Calculated properties

compound, space group, system, method, remark, result, experiment
Ge2S3Se, Imm2, -, PBE, -, average DOS within approximately ±0.4 eV of the Fermi level 0.177 states/eV per atom, -
Be2NiZnAl2, Pm, at 12 GPa, rSCAN, -, average DOS within approximately ±0.4 eV of the Fermi level 0.286 states/eV per atom, -
Ti2Te3, P-31c, under uniaxial strain of +1.6% in the [0001] direction, PBEsol, -, "average DOS within approximately ±0.4 eV of the Fermi level 0.731 states/eV per atom; strain-induced change in total energy 1.073 meV per atom; σ (uniaxial, tension positive) 1.114 GPa", -
Ta3V7Ge6, P-62m, "+4.5% biaxial strain in the (10-10) plane, other dimensions held", optB86b-vdW, -, average DOS within approximately ±0.4 eV of the Fermi level 0.784 states/eV per atom, -
W5Ge3Si7, Fmm2, "+2.25% biaxial strain in the (001) plane, other dimensions held", PBEsol, -, average DOS within approximately ±0.4 eV of the Fermi level 0.179 states/eV per atom, -
Ba2CoS2Br2, I4/mmm, spin-unpolarized, r²SCAN, doubtful, average DOS within approximately ±0.4 eV of the Fermi level 0.639 states/eV per atom, -
NaMnVF6, P42nm, "+1% biaxial strain in (001), no Poisson relaxation", r²SCAN, "doubtful: the run may have ended in a false, metastable or unconverged electronic or spin state", average DOS within approximately ±0.4 eV of the Fermi level 0.359 states/eV per atom; spin polarisation in the vicinity of the Fermi level 100 %, -
nichromite (nickel(II) chromite), -, -, BLYP, -, average DOS within approximately ±0.4 eV of the Fermi level 0.487 states/eV per atom; spin polarisation in the vicinity of the Fermi level 98.35 %; highest spin magnetic moment among all atomic sites 2.630 μ_B, "NiCr2O4 (Fddd): ordered moment = 1.83 μB (for Ni, 2 K, neutron powder diffraction)"
Mo3TaS6Se2, P3m1, -3% biaxial strain in the (0001) plane, GFN1-xTB (tight binding), doubtful: it relaxed to a cell whose proportions differ from the given one's by over 8%, average DOS within approximately ±0.4 eV of the Fermi level 0.222 states/eV per atom; strain-induced change in total energy 19.38 meV per atom; ⟨σ∥⟩ (tension positive) -6.062 GPa, -
ThB12, Fm-3m, -, LDA, -, average DOS within approximately ±0.4 eV of the Fermi level 0.133 states/eV per atom, -
Ru3O4, I41/amd, on the lattice of Fe3O4, PBE, -, average DOS within approximately ±0.4 eV of the Fermi level 0.930 states/eV per atom; spin polarisation in the vicinity of the Fermi level -13.91 %; highest spin magnetic moment among all atomic sites 0.398 μ_B, -
TiVO4, Pc, -, PBE, -, average DOS within approximately ±0.4 eV of the Fermi level 0.346 states/eV per atom; spin polarisation in the vicinity of the Fermi level 90.04 %; highest spin magnetic moment among all atomic sites 0.965 μ_B, -